PET-OMat-S+D3(BJ) (machine-learned potential) gives ordered Ga0.5Al0.5Sb [P3m1] (+0.5% uniaxial strain parallel to [1-100]) a lowest optical phonon frequency at Γ (imaginary shown as negative) of 40.40 cm-1.
DFT (PBEsol) predicts that ordered Ge2.5Si0.5N4 [I-4] (under biaxial strain of -1.2% in the (001) plane) has a (001) out-of-plane strain of 1.388 %.
DFT (PBEsol) predicts that FeIr [R-3m] (under biaxial strain of -1.5% in the (0001) plane) (remark: doubtful: the average over energy may be far from the value at the Fermi level itself, and can even change the other way) has a near-Fermi-level density of states (DOS, window half-width ≈ 0.4 eV) of 0.899 states/eV per atom.
DFT (PBE) predicts that CaTiNP [R3m] has an enthalpy of formation of -1.11 eV atom⁻¹.
DFT-LDA gives PtS2 [P-3m1] (+1.6% uniaxial strain along [1-100], other dimensions held) (remark: without LO-TO splitting) a highest phonon wavenumber at q = 0 (without LO–TO splitting) of 350 cm-1. Experimentally, PtS2 (P-3m1) has a highest zone-centre phonon of 343 cm⁻¹ (film, Raman).
rev-vdW-DF2 predicts that MoSSe [P3m1] has an enthalpy of formation of -0.62 eV atom⁻¹.
DFT (PBE) predicts that Hf4TiCN4 [R3m] has a near-Fermi-level density of states (DOS, window half-width ≈ 0.2 eV) of 0.308 states/eV per atom.
DFT (PBEsol) gives a sheet of ordered Sn0.5Ge0.5Se a theoretical electronic band gap of 0.87 eV.
revPBE gives PdNi3 [P4/mmm] (ε = -3.6% along [110], all other strain components zero) a net magnetization of 0.57 μB/atom. In experiments on unstrained Ni0.75Pd0.25 (alloy, Fm-3m), the saturation moment per atom is 0.59 μB.
DFT (PBEsol) gives ordered Mg0.125Cd0.5Zn0.375O [Pm] a theoretical electronic band gap of 0.22 eV.
PBE+D3(BJ) gives BiSbS2I2 [Pmn21] (+1% uniaxial strain parallel to [100]) a lowest optical phonon frequency at Γ (imaginary shown as negative) of 28.52 cm-1.
PBE+D3(BJ) predicts that Ag2H2PCl [Pm] (under biaxial strain of +0.5% in the (100) plane) has an a of 3.729 Å, a unit-cell edge length b of 4.610 Å, a lattice parameter c of 6.245 Å, a ρ_calc of 4.484 g/cm^3, an average distance from each atom to its closest neighbor of 1.680 Å and a min. Cl–1NN distance of 1.400 Å.
DFT (PBE) predicts that a sheet of GeTe has a theoretical direct band gap of 0.916 eV.
DFT (PBEsol) predicts that a sheet of ordered MoS1.5Se0.5 (remark: doubtful) has a CBM depth below vacuum of 3.88 eV.
DFT (PBE) gives MgAl2O4 [Imma] (-1.2% biaxial strain in the (010) plane) a lowest optical phonon frequency at Γ (imaginary shown as negative) of 224.2 cm-1.
DFT (PBE) gives a sheet of NbSn2STe4Se an electron work function of 5.07 eV.
DFT (r2SCAN) gives BaN2 [I4/mmm] a near-Fermi-level density of states (DOS, window half-width ≈ 0.2 eV) of 0.566 states/eV per atom and an avg. Fermi velocity v_F of 5.310 10⁵ m/s.
DFT (PBEsol) gives ordered CaZr0.5Ti0.5O3 [P4/mmm] a theoretical direct band gap of 2.537 eV.
PET-MAD-S 1.6 (machine-learned potential) predicts that Ca3CTe [Pm-3m] (-0.75% uniaxial strain parallel to [001]) has an energy difference ΔE with respect to the unstrained lattice of 0.460 meV per atom and a stress along the uniaxial loading direction (positive for tension) of -0.798 GPa.
DFT (PBEsol) gives Zr3CN2 [P-3m1] (under biaxial strain of +0.75% in the (11-20) plane) an a of 3.267 Å, a lattice parameter c of 7.996 Å, a ρ_calc of 7.091 g/cm^3, an average distance from each atom to its closest neighbor of 2.285 Å, a min. N–1NN distance of 2.276 Å and a longest N bond length in the first coordination shell of 2.348 Å.
SCAN predicts that Ti4H5 [P-42m] (under biaxial strain of -1.5% in the (001) plane) has a near-Fermi-level density of states (DOS, window half-width ≈ 0.2 eV) of 0.541 states/eV per atom.
DFT (PBEsol) predicts that KAuO [P63/mmc] has a ρ_calc of 7.218 g/cm^3, an average distance from each atom to its closest neighbor of 2.544 Å, an a of 3.872 Å, a lattice parameter c of 8.931 Å and an average nearest-neighbor distance at the 3-coordinate Au site of 2.236 Å.
DFT (PBE) gives TbNi2Sn2 [P4/nmm] an enthalpy of formation of -0.49 eV atom⁻¹.
DFT (r2SCAN) predicts that a sheet of HfSn2S5Se (-0.75% biaxial strain in its plane) has a theoretical direct band gap of 1.633 eV.
DFT (PBEsol) predicts that LaScAl2O6 [I-42m] has an atomic volume of 10.1 Å3/atom.
TPSS predicts that SrLiSn [P63/mmc] (+1.5% biaxial strain in the (0001) plane) has an atomic volume of 29.3 Å3/atom.
DFT (PBEsol) predicts that ordered Sc0.4In0.4Al0.2N [C2/m] (+1.5% uniaxial strain parallel to [010]) has an atomic volume of 11.3 Å3/atom.
DFT (PBEsol) predicts that ordered Zr0.5Hf0.5O2 [P21/c] has an atomic volume of 12.6 Å3/atom.
CHGNet 0.3.0 (machine-learned potential) gives B2 FeAl (under biaxial strain of -1.2% in the (001) plane) a lowest optical phonon frequency at Γ (imaginary shown as negative) of 242.0 cm-1.
DFT (r2SCAN) gives TiO2(B) [C2/m] (-3% uniaxial strain parallel to [010]) an a of 12.39 Å, a unit-cell edge length b of 3.631 Å, a lattice parameter c of 6.612 Å, a ρ_calc of 3.740 g/cm^3, an average distance from each atom to its closest neighbor of 1.844 Å and a min. Ti–1NN distance of 1.770 Å. In experiments on TiO2 (C2/m), a = 12.197, b = 3.754, c = 6.535 Å (on the paper's own axes). In experiments on unstrained TiO2 (TiO2(B), monoclinic, C2/m), the density is 3.73 g/cm³.
PBE+D3 gives LiCl [F-43m] a theoretical direct band gap of 6.044 eV. Measurements on LiCl (Fm-3m) find a band gap of 9.4 eV.
Stillinger-Weber (force field) gives ordered Cd0.25Hg0.25Zn0.5Se [P3m1] (P3m1 ordering, 40% unlike pairs) an E − E(P3m1 order, 20% unlike pairs) of -0.015 meV per atom.